Relaxed structures from a DFT study of interstitial Zn in HfSiO4 (I41/amd)

They can include metastable forms and reference structures, such as a clean host or a free molecule. Learned potentials proposed many of the starting structures, and made any amorphous part.

A periodic cell (Hf16O64Si16Zn, charge +2), relaxed in r2SCAN with forces of up to 0.33 eV/Å left:
97
Lattice="6.5812 -6.5812 5.9708 6.5812 6.5812 5.9708 -6.5812 -6.5812 5.9708" pbc="T T T"
O 1.269 -1.747 2.633
O -1.173 -1.81 2.702
Hf 3.303 1.626 3.732
Si 0.139 -1.817 3.751
O 3.292 -0.451 4.148
O 3.293 -2.889 4.164
O -0.032 -0.457 4.688
O 0.09 -2.926 4.885
Si 3.291 -1.664 5.232
Hf 0.014 -4.992 5.252
O -4.509 -4.964 5.648
O -2.069 -4.936 5.649
O 4.508 1.62 5.647
O 2.09 -5.016 5.677
O 4.531 -4.938 5.671
O 2.081 1.608 5.651
O 4.503 -1.669 6.317
O 2.061 -1.629 6.301
Si 3.313 -4.966 6.744
Si -3.288 -4.947 6.727
Hf 6.582 -1.637 6.717
Si 3.299 1.591 6.719
Hf 6.614 4.895 6.69
Hf 0.004 -1.684 6.77
O -0.008 -6.174 7.148
O 6.65 -3.706 7.086
O 6.582 0.42 7.142
O 6.576 2.846 7.138
O 6.547 -6.183 7.249
O -0.006 -3.738 7.166
O -3.292 -6.165 7.806
O -3.292 -3.728 7.803
O 3.228 -3.738 7.817
O 3.308 0.401 7.809
O 3.276 2.809 7.793
O 3.388 -6.185 7.858
Hf 3.17 -8.367 8.148
Hf -3.255 -8.245 8.215
Si -0.037 -4.958 8.222
Si 6.665 -4.859 8.191
Hf 3.295 -1.637 8.201
Si 6.591 1.631 8.227
O -1.211 -8.236 8.622
O 1.202 -8.225 8.621
O 5.364 -1.68 8.63
O 7.801 -1.657 8.634
O -1.21 -1.65 8.632
O 1.217 -1.643 8.638
Zn 5.031 -6.632 9.324
O -1.231 -4.958 9.31
O 1.177 -4.959 9.31
O 7.809 -4.898 9.324
O 5.378 -4.779 9.255
O 5.374 1.647 9.305
O 7.81 1.632 9.303
Si -0.012 -8.234 9.712
Si 6.583 -1.656 9.705
Si 0.001 -1.648 9.719
Hf 3.301 1.621 9.725
Hf 9.881 1.626 9.712
Hf 3.128 -4.771 9.753
O 3.254 -9.443 10.098
O 9.886 -2.882 10.128
O 3.268 -2.814 10.127
O 3.309 -0.414 10.119
O 9.892 -0.447 10.126
O 3.3 -6.997 10.151
O 0.001 -9.455 10.769
O 0.004 -7.019 10.79
O 0.005 -2.876 10.79
O 6.586 -2.862 10.805
O -0.004 -0.445 10.819
O 6.578 -0.45 10.793
Hf 0.008 -11.517 11.177
Si 3.281 -8.266 11.217
Hf -0.027 -4.954 11.227
Si 9.889 -1.664 11.199
Si 3.292 -1.601 11.212
Hf 6.636 -4.871 11.252
O 4.507 -4.95 11.571
O 2.068 -4.9 11.627
O 4.529 -8.26 12.253
O 2.072 -8.231 12.282
O 8.653 -1.675 12.275
O 11.082 -1.676 12.313
O 2.078 -1.628 12.278
O 4.512 -1.645 12.277
Si 3.312 -4.949 12.693
Hf 6.559 -1.649 12.688
O 6.579 -6.163 13.07
O 6.597 -3.733 13.115
O 3.302 -6.173 13.759
O 3.334 -3.734 13.769
Hf 3.287 -8.24 14.195
Si 6.586 -4.968 14.185
O 5.375 -4.97 15.268
O 7.806 -4.968 15.259

A periodic cell (Hf16O64Si16Zn, charge +2), relaxed in r2SCAN with forces of up to 0.31 eV/Å left:
97
Lattice="6.5812 -6.5812 5.9708 6.5812 6.5812 5.9708 -6.5812 -6.5812 5.9708" pbc="T T T"
O 1.222 -1.697 2.62
O -1.213 -1.753 2.692
Hf 3.343 1.641 3.737
Si 0.069 -1.708 3.754
O 3.306 -2.877 4.139
O 3.296 -0.441 4.142
O 0.009 -0.423 4.743
O 0.05 -2.891 4.835
Hf 0.001 -4.962 5.218
Si 3.303 -1.66 5.219
O -4.501 -4.972 5.638
O -2.065 -4.944 5.633
O 2.072 -4.919 5.604
O 4.526 1.622 5.64
O 4.539 -4.95 5.692
O 2.092 1.607 5.65
O 2.086 -1.653 6.3
O 4.522 -1.669 6.297
Hf 6.681 4.824 6.647
Si -3.278 -4.943 6.717
Si 3.257 -4.894 6.684
Hf 0.018 -1.668 6.727
Hf 6.606 -1.617 6.7
Si 3.308 1.579 6.711
O 0.028 -6.169 7.124
O 0.012 -3.733 7.138
O 6.691 -3.674 7.075
O 6.585 0.422 7.12
O 6.592 2.835 7.112
O 6.655 -6.128 7.204
O 3.214 -6.174 7.747
O -3.287 -6.157 7.799
O -3.278 -3.72 7.788
O 3.262 -3.74 7.818
O 3.322 0.389 7.801
O 3.293 2.792 7.797
Hf 3.125 -8.419 8.205
Hf -3.272 -8.231 8.213
Zn 5.021 -6.524 8.21
Si 0.007 -4.953 8.201
Si 6.755 -4.788 8.204
Hf 3.313 -1.651 8.197
Si 6.591 1.626 8.208
O -1.231 -8.225 8.608
O 1.174 -8.245 8.611
O 5.387 -1.669 8.61
O 7.823 -1.657 8.623
O -1.196 -1.64 8.618
O 1.236 -1.644 8.625
O 5.414 -4.885 9.203
O -1.196 -4.956 9.29
O 1.216 -4.955 9.298
O 7.868 -4.854 9.333
O 7.811 1.628 9.271
O 5.374 1.65 9.285
Si -0.039 -8.236 9.697
Si 6.6 -1.66 9.693
Si 0.018 -1.643 9.696
Hf 3.306 1.605 9.721
Hf 9.875 1.637 9.679
Hf 3.204 -4.862 9.764
O 3.239 -9.459 10.11
O 3.357 -7.015 10.052
O 3.306 -2.857 10.12
O 9.944 -2.866 10.13
O 3.319 -0.437 10.109
O 9.888 -0.427 10.133
O -0.008 -9.451 10.758
O -0.001 -7.018 10.768
O 0.024 -2.879 10.768
O 6.572 -2.883 10.772
O 0.015 -0.448 10.809
O 6.597 -0.447 10.778
Hf 0.027 -11.501 11.152
Si 3.314 -8.218 11.175
Hf -0.003 -4.967 11.192
Hf 6.622 -4.937 11.227
Si 3.325 -1.638 11.19
Si 9.906 -1.649 11.204
O 2.083 -4.94 11.611
O 4.515 -4.944 11.571
O 2.095 -8.177 12.248
O 4.536 -8.242 12.245
O 2.105 -1.655 12.259
O 8.665 -1.72 12.269
O 4.525 -1.645 12.271
O 11.108 -1.61 12.327
Si 3.319 -4.946 12.684
Hf 6.566 -1.657 12.661
O 6.586 -6.162 13.083
O 6.589 -3.734 13.099
O 3.326 -6.159 13.762
O 3.316 -3.725 13.754
Hf 3.307 -8.235 14.172
Si 6.59 -4.955 14.175
O 5.382 -4.956 15.267
O 7.81 -4.96 15.252

A periodic cell (Hf16O64Si16Zn, charge +1, atomic moments summing to 0.8 μB), relaxed in r2SCAN with forces of up to 0.16 eV/Å left:
97
Lattice="6.5812 -6.5812 5.9708 6.5812 6.5812 5.9708 -6.5812 -6.5812 5.9708" pbc="T T T"
O 1.211 -1.797 2.706
O -1.229 -1.676 2.654
Si -0.025 -1.675 3.75
Hf 3.342 1.689 3.755
O 3.275 -0.417 4.104
O 3.328 -2.857 4.158
O -0.006 -0.414 4.782
O -0.036 -2.861 4.851
Hf 0.024 -4.927 5.217
Si 3.285 -1.614 5.215
O 2.07 -4.929 5.638
O 4.484 -4.906 5.607
O -2.046 -4.829 5.564
O 2.073 1.653 5.599
O 4.5 1.652 5.638
O -4.517 -4.976 5.784
O 2.067 -1.629 6.29
O 4.504 -1.594 6.291
Si 3.286 -4.923 6.713
Si -3.163 -4.797 6.7
Hf -0.003 -1.636 6.726
Hf 6.583 -1.597 6.707
Si 3.272 1.654 6.707
Hf 6.496 4.829 6.692
O -0.013 -6.133 7.127
O -0.006 -3.703 7.147
O 6.526 -3.638 7.114
O 6.598 0.432 7.123
O 6.581 2.827 7.108
O 6.316 -6.039 7.154
Zn -4.943 -6.508 7.452
O -3.047 -6.051 7.77
O 3.301 -6.133 7.798
O 3.295 -3.703 7.778
O -3.234 -3.643 7.812
O 3.269 0.444 7.794
O 3.269 2.871 7.787
Hf -3.202 -8.341 8.233
Hf 3.284 -8.211 8.215
Si 0.003 -4.923 8.212
Si 6.45 -4.792 8.226
Hf 3.294 -1.638 8.198
Si 6.589 1.633 8.208
O -1.179 -8.219 8.62
O 1.235 -8.198 8.62
O -1.212 -1.595 8.634
O 1.225 -1.628 8.634
O 5.364 -1.62 8.622
O 7.8 -1.625 8.624
O 7.804 -4.976 9.141
O -1.198 -4.909 9.315
O 1.219 -4.928 9.287
O 5.361 1.644 9.259
O 7.795 1.649 9.296
O 5.335 -4.824 9.365
Si 0.03 -8.207 9.7
Hf 3.266 -4.929 9.709
Si 0.007 -1.613 9.71
Si 6.582 -1.633 9.7
Hf 3.306 1.647 9.672
Hf 9.866 1.646 9.707
O 3.259 -9.447 10.127
O 3.306 -7.003 10.111
O 3.33 -2.861 10.072
O 9.855 -2.844 10.125
O 3.299 -0.414 10.145
O 9.864 -0.412 10.122
O 0.016 -9.425 10.77
O 0.008 -6.991 10.773
O -0.035 -2.856 10.766
O 6.616 -2.864 10.769
O 0.018 -0.415 10.82
O 6.568 -0.422 10.785
Hf -0.057 -11.472 11.17
Si 3.291 -8.215 11.195
Hf 0.008 -4.933 11.189
Hf 6.564 -4.934 11.224
Si 3.322 -1.677 11.175
Si 9.843 -1.627 11.195
O 2.078 -4.931 11.601
O 4.511 -4.937 11.637
O 2.093 -1.806 12.225
O 2.073 -8.208 12.271
O 4.509 -8.204 12.274
O 4.525 -1.675 12.273
O 8.638 -1.618 12.276
O 11.05 -1.636 12.277
Si 3.284 -4.949 12.688
Hf 6.592 -1.631 12.683
O 6.604 -6.137 13.101
O 6.604 -3.71 13.109
O 3.273 -6.151 13.773
O 3.296 -3.756 13.79
Hf 3.291 -8.179 14.185
Si 6.6 -4.927 14.188
O 5.372 -4.93 15.257
O 7.799 -4.928 15.296
